First-principles data

| Crystal | Space group | Case | lab value | Method | Remark | Bulk modulus B_0 [GPa] |
|---|---|---|---|---|---|---|
| CsCl-type MgAg | - | - | bulk modulus 66 GPa | SCAN | - | 78 |
| cubic AlLaO3 | No. 221 | - | AlLaO3 (rhombohedral perovskite, R-3c): bulk modulus 177 GPa (XRD) | PBE | - | 193 |
| AlGa3Sb2As2 | No. 8 | - | - | SevenNet-0 (machine-learned potential) | - | 47 |
| Cs3PtO2 | P42/mnm | - | - | MACE-MPA-0 (machine-learned potential) | - | 26 |
| rock-salt SnAs | Fm-3m | - | - | PBE | - | 64 |
| CoGeTe2 | No. 12 | - | - | MACE-MPA-0 (machine-learned potential) | - | 64 |
| SnPbSTe | No. 123 | - | - | PET-OMat-S (machine-learned potential) | - | 44 |
| PbGe7 | No. 156 | - | - | PBE | - | 51 |
| Ti4Ta5HfSi6 | No. 38 | - | - | SevenNet-l3i5 (machine-learned potential) | - | 179 |
| Mo4S3Se3Te2 | No. 156 | - | - | PET-OMat-S+D3(BJ) (machine-learned potential) | - | 55 |
| SnAl5 | C2/m | - | - | SevenNet-0 (machine-learned potential) | doubtful: it relaxed to a cell whose proportions differ from the given one's by over 8% | 52 |
| YH2F | No. 123 | - | - | PBEsol | - | 48 |
| cubic Li3Bi | Fm-3m | - | - | PBEsol | - | 30 |
| fcc Ti | - | - | Ti (hcp, P63/mmc): bulk modulus 108 GPa | PBE | - | 107 |
| CrCo3Si4 | R3 | - | - | PET-OMat-S (machine-learned potential) | - | 192 |
| CuInO2 | P63/mmc | on the lattice of CuScO2 | - | PBEsol | - | 190 |
| LiInO | No. 123 | - | - | SevenNet-l3i5 (machine-learned potential) | - | 85 |
| GaTlPAs | No. 160 | - | - | PET-MAD-S 1.6 (machine-learned potential) | - | 58 |
| wurtzite InAs | P63mc | - | InAs (cubic, F-43m): bulk modulus 58 GPa | GFN1-xTB (tight binding) | - | 53 |
| Mg4PI5 | No. 189 | - | - | PBE | - | 22 |
| Cu3Mg2O5 | No. 160 | - | - | SevenNet-0 (machine-learned potential) | - | 115 |
| 6H-SiC | - | started as P63mc | bulk modulus 222 GPa (6H, ceramic, representative of fully dense polycrystal) | non-SCC DFTB (tight binding) | - | 197 |
| HfSiC2 | R3m | - | - | PET-OMat-S (machine-learned potential) | - | 159 |
| GeTe | P63/mmc | - | GeTe (R3m): bulk modulus 36.7 GPa (resonant ultrasound spectroscopy at room temperature) | WC | - | 56 |
| rock-salt ZrC | Fm-3m | - | bulk modulus 206 GPa (298 K) | AM05 | - | 237 |
| PtFe | No. 221 | - | PtFe (P4/mmm): bulk modulus 208.1 GPa (293 K, electromagnetic acoustic resonance) | EAM (force field) | not the ground state | 246 |
| AlInAu | No. 216 | - | - | SevenNet-l3i5 (machine-learned potential) | - | 83 |
| AlY2Sc2N5 | No. 160 | - | - | MACE-MPA-0 (machine-learned potential) | - | 185 |
| In3GaH12 | R-3m | - | - | SevenNet-0 (machine-learned potential) | - | 21 |
| Co4NbTi | No. 216 | - | - | SevenNet-l3i5 (machine-learned potential) | - | 197 |
| Sc4YN5 | No. 71 | - | - | PET-MAD-S 1.6 (machine-learned potential) | - | 181 |
| cubic perovskite MoBaO3 | - | - | - | PBE | - | 178 |